First-principles data

r²SCAN gives GdMg3 in Pm-3m an E_f of -0.12 eV atom⁻¹.
r²SCAN gives LiAlS2 in P41212 a mean atomic volume of 20.5 Å^3/atom.
r²SCAN predicts that SrO2 in I4/mmm has a net magnetization of 0.00 Bohr magnetons per atom.
r2SCAN+rVV10 gives K2PtI4 in P4/mmm a theoretical energy band gap of 1.29 eV.
r2SCAN+U gives BaCoO2 in P3_121 a spin polarisation of the current along its most favourable direction of 0.0 %, a maximum altermagnetic splitting ΔE_max of 0.00 eV and an average altermagnetic (AM) splitting of opposite-spin bands of 0.000 eV.
Experimentally, VO (Fm-3m) has a volume of 8.74 Å³/atom (diffraction). r2SCAN+U predicts that VO in R3m has a mean atomic volume of 10.1 Å^3/atom.
Experimentally, LiNbO3 (R3c) has a volume of 10.55 Å³/atom (diffraction). GGA-PBE predicts that LiNbO3 in C2/c has a mean atomic volume of 12.0 Å^3/atom.
r2SCAN+U gives CaFeO2Cl in C2/m a crystallographic density Dx of 3.33 g/cm3 and an energy relative to competing phases of -18 meV/atom.
HSE predicts that TlBa2NbO6 in Fm-3m has a theoretical energy band gap of 3.74 eV.
r²SCAN predicts that SrCaTb3Si3 in P-31m (remark: 4f moments left out) has a maximum local magnetic moment of 0.06 Bohr magnetons, a μ_0M_s of 0.05 T, a Fermi-level spin polarization magnitude of 19 % and an energy of the lowest non-ferromagnetic order relative to the ferromagnetic state of 19 meV per magnetic atom.
GGA-PBE predicts that LiBa2ScO4 in Cmc2_1 has a theoretical minimum vertical gap between the valence and conduction bands of 3.18 eV.
r²SCAN gives CaGdCu2Ge2 in P-3m1 a K0 of 74 GPa.
r2SCAN+rVV10 gives ordered Ba2Cd0.5Zn0.5P2 in Cm a crystallographic density Dx of 4.74 g/cm3 and a cohesive energy of 3.69 eV atom⁻¹.
HSE gives B2H6 in C2/m a theoretical energy band gap of 6.29 eV.
the Bethe-Salpeter equation (on r2SCAN's bands, from HSE06's gap) gives (H3O)AlF4 in C2/m (gap: HSE06) a first bright exciton energy (based on the HSE06 gap) of 8.12 eV.
r²SCAN predicts that Co(OH)2 in P2_12_12_1 has a mean atomic volume of 10.3 Å^3/atom.